First-principles data

formula & symmetry & system & theory & calculated lowest direct bandgap [eV] & measured \\
\hline
Al3As2Sb & Imm2 & +2.25% shear strain between [100] and [001] & DFT-PBEsol & 1.056 & - \\
B2CS & R3m & at 3 GPa & HSE06@PBE & 4.068 & - \\
4H-SiC & - & +1.6% biaxial strain in the (11-20) plane, other dimensions held & DFT-PBEsol & 3.117 & unstrained SiC (3C, F-43m): smallest direct gap = 6.0 eV (298 K) \\
wurtzite CdTe & P63mc & - & HSE06@PBE & 1.499 & CdTe (wurtzite, P63mc): band gap = 1.53 eV (nanostructure, micro-photoluminescence) \\
Nb2O5 & Pmmn & - & DFT-HSE06 & 4.453 & Nb2O5 (orthorhombic, Pbam): band gap = 3.5 eV \\
rocksalt BeO & - & - & GW (G₀W₀@PBE) & 10.90 & BeO (P63mc): band gap = 10.5 eV \\
ordered Al0.75In0.25P & P-43m & -0.5% biaxial strain in the (001) plane & GLLB-SC & 2.906 & - \\
NaLiGa2Se4 & C2221 & +1.5% uniaxial strain along [010] & DFT (LDA) & 1.744 & - \\
KBiZr2O6 & P4/mmm & - & HSE03 & 3.820 & - \\
WMo3S2Te6 & Imm2 & -0.75% uniaxial strain along [100] & DFT-PBE & 0.550 & - \\
sodalite-type MgO & - & - & HSE06@PBE & 4.577 & MgO (Fm-3m): band gap = 7.7 eV (approximate) \\
BiSbSe3 & - & sheet & HSE06@PBE & 1.462 & - \\
ordered Ge0.5Si0.5O2 & Cmmm & - & PBE0 & 5.899 & - \\
ordered Mg0.2Zn0.8S & R3m & -3.6% uniaxial strain along [11-20] & LAK & 3.203 & - \\
GaAlN2 & P3m1 & - & HSE06@PBE & 3.970 & - \\
CsTlTiF6 & P3m1 & -3% uniaxial strain along [11-20] & DFT (LDA) & 4.005 & - \\